Calculated properties

We ran r²SCAN on PbBPO5 in P3121 and found that its r2SCAN-calculated gap in the absence of spin-orbit effects is 5.02 eV.

We ran r²SCAN on ordered Rb1.5K0.5AgAs in Pm and found that its r2SCAN-calculated gap in the absence of spin-orbit effects is 1.48 eV.

We ran r²SCAN on Ca4GaNbO8 in P21/c and found that its r2SCAN-calculated gap in the absence of spin-orbit effects is 3.90 eV.

When Ag3PSe4 in Pmn21 is calculated with r²SCAN, the r2SCAN-calculated gap in the absence of spin-orbit effects is 0.84 eV.

When Li2YBiTe4 in P2/m is calculated with r²SCAN, the r2SCAN-calculated gap in the absence of spin-orbit effects is 1.62 eV.

We ran r²SCAN on La3YSe6 in R-3 and found that its r2SCAN-calculated gap in the absence of spin-orbit effects is 2.72 eV.

When C13H14N6O6 in P-1 is calculated with r²SCAN, the r2SCAN-calculated gap in the absence of spin-orbit effects is 3.26 eV.

When BaAgAuGeSe4 in C2 is calculated with r²SCAN, the r2SCAN-calculated gap in the absence of spin-orbit effects is 0.40 eV.

We ran r²SCAN on Sr2GaSbO6 in I4/m and found that its r2SCAN-calculated gap in the absence of spin-orbit effects is 2.25 eV. In the lab, Sr2GaSbO6 (I4/m) shows a band gap of 3.83 eV (B-site ordered tetragonal double perovskite, powder, 300 K, diffuse reflectance).

We ran r²SCAN on strontium germanate in C2/c and found that its r2SCAN-calculated gap in the absence of spin-orbit effects is 3.76 eV. Experimentally, SrGeO3 (cubic perovskite, Pm-3m) has a band gap of 2.7 eV.

When Ba4B8TeO19 in Cc is calculated with r²SCAN, the r2SCAN-calculated gap in the absence of spin-orbit effects is 4.46 eV.

We ran r²SCAN on Rb2MgSnS4 in I-4 and found that its r2SCAN-calculated gap in the absence of spin-orbit effects is 3.04 eV.